Benchmark for KLiNd2Mo4O16 (C2/c)

Volume: experiment: 13.83 Å³/atom (diffraction) | calculated: r²SCAN 13.89 Å³/atom; r²SCAN+rVV10 13.53 Å³/atom